First-principles data

compound, symmetry, system, theory, remark, calculated direct band gap [eV], lab value
GaAl2N3, "P-3m1, no. 164", +1.2% isotropic strain within the (0001) plane, HSE06@PBE, -, 3.787, "GaAl2N3 (alloy, P63mc): band gap 4.87 eV (film, optical transmittance and reflectance)"
ScGaN2, "P3m1, no. 156", -, RPBE, -, 2.573, -
Al3P2As, "Imm2, no. 44", -, r2SCAN, -, 1.921, -
B1 zinc oxide, -, +1.5% isotropic strain within the (001) plane, GW (G₀W₀@PBE), -, 2.769, unstrained ZnO (P63mc): band gap 3.2 eV (300 K)
hafnium tetrachloride, "P2/c, no. 13", "ε_[001] = +1%, uniaxial", HSE06@PBE, -, 5.400, -
Li2BiAsF12, "P-1, no. 2", -, HSE06@PBE, -, 4.947, -
GeSi3O8, "C2/m, no. 12", "(100) plane strained biaxially by +1%, remaining dimensions unchanged", HSE06@PBE, -, 5.596, -
tetragonal barium titanate, -, -, LDA, -, 2.178, "smallest direct gap 3.05 eV (298 K, optical absorption)"
SiGe3, P-4m2, "+3.6% biaxial strain in the (001) plane, other dimensions held", LDA, doubtful: the gap is so narrow that the bands may be crossed or inverted, 0.262, -
Sr2PbTiO6, "P4mm, no. 99", "ε_[100] = -0.5%, uniaxial", PBEsol, -, 1.424, -
Mg6CdZnSe8, Cmmm, +1% biaxial strain in the (100) plane, HSE06@PBE, -, 1.006, -
silicon carbide, "P63mc, no. 186", +1% isotropic strain within the (0001) plane, GFN1-xTB (tight binding), -, 3.019, "unstrained SiC (cubic, F-43m): smallest direct gap 6.0 eV (300 K)"
MgScSe2I, "I-4m2, no. 119", -, HSE03, -, 2.549, -
Na3AsP2H18, "P-3m1, no. 164", "(10-10) plane strained biaxially by +1.5%, remaining dimensions unchanged", HSE06, -, 1.490, -
CsCu2Br3, "Cmcm, no. 63", -, HSEsol, -, 3.353, "optical gap 3.89 eV (powder, photoluminescence excitation peak at room temperature)"
NbOBrI, -, atomically thin sheet, PBE, -, 1.226, -
InGaO3, "Cm, no. 8", -2.4% isotropic strain within the (010) plane, HSE06+D4, -, 3.340, "unstrained InGaO3 (β-Ga2O3 type, C2/m): band gap 3.3 eV (approximate)"
tetragonal zirconia, -, "ε_[110] = +3%, uniaxial", PBE0@PBE, -, 6.628, "ZrO2 (tetragonal, P42/nmc): smallest direct gap 5.87 eV (film, nanostructure, 5 nm layers in Al2O3 nanolaminate, Al2O3 absorption subtracted, optical transmission and reflection)"
Al2AsSb, "R3m, no. 160", +0.5% isotropic strain within the (0001) plane, HSE06@PBE, -, 1.045, -
Ca2AuN, "Fm-3m, no. 225", at 5 GPa, r2SCAN, -, 0.937, -
CaCdGeP2, "P63mc, no. 186", "ε_[11-20] = +1%, uniaxial", r2SCAN, doubtful: the gap is so narrow that the bands may be crossed or inverted, 0.162, -
Ca4SeTe3, "P-4m2, no. 115", -, B3LYP, -, 3.818, -
Mo4S7Se, Pm, -1.5% biaxial strain in the (001) plane, PBE+D3(BJ), -, 1.219, -
MoSeTe, -, "atomically thin sheet, +1.2% in-plane biaxial strain", HSEsol, -, 1.812, -